sylvite (potassium chloride) by B3LYP -> ε<sub>inf</sub> 2.18 [measured: electronic permittivity 2.1 (NaCl type, infrared reflectivity oscillator fit)]
jacobsite (manganese ferrite) by hybrid DFT (HSE06) -> ε<sub>inf</sub> 5.31
calcium tungstate [I4<sub>1</sub>/a, #88] by r2SCANh -> ε<sub>inf</sub> 3.47 [measured: electronic permittivity 3.65 (scheelite, in the basal plane)]
BiMn2O5 [Pbam] by DFT-PBE -> ε<sub>inf</sub> 9.83
monoclinic aluminum molybdate by BLYP -> ε<sub>inf</sub> 3.08
triclinic thallium antimony sulfide, r2SCAN+rVV10 optimized structure by hybrid DFT (HSE06) (remark: on the structure from r²SCAN+rVV10) -> ε<sub>inf</sub> 8.74 [measured: electronic permittivity 10.732 (300 K, refractive index dispersion)]
magnesium oxide [Fm-3m, #225] by PBE+D3 -> ε<sub>inf</sub> 3.20 [measured: electronic permittivity 3 (from n squared)]
CuCaP<sub>2</sub>O<sub>7</sub> [P2<sub>1</sub>/c, #14] by BLYP -> ε<sub>inf</sub> 3.52
barium pentatitanate [P2<sub>1</sub>/c, #14] by revPBE -> ε<sub>inf</sub> 5.75
cubic magnesium germanide by PBE+D3 -> ε<sub>inf</sub> 15.8 [measured: electronic permittivity 13.9]
1T-zirconium disulfide, r2SCAN+rVV10 optimized structure by DFT (r2SCAN) -> ε<sub>inf</sub> 8.09 [measured: electronic permittivity 9.23 (CdI2 type, in the basal plane, 298 K, infrared reflectance)]
monazite-type samarium phosphate by revPBE+D3 -> ε<sub>inf</sub> 3.50
beryllium silicate [R-3, #148] by revPBE -> ε<sub>inf</sub> 2.86
α-bismuth tantalate by RPBE -> ε<sub>inf</sub> 5.55
cadmium tin phosphide chalcopyrite, geometry optimized at the r²SCAN-D4 level by DFT (r2SCAN) -> ε<sub>inf</sub> 10.6 [measured: electronic permittivity 10 (chalcopyrite)]
rock-salt cesium fluoride [Fm-3m, #225] by r2SCANh -> ε<sub>inf</sub> 2.24 [measured: electronic permittivity 2.16 (293 K)]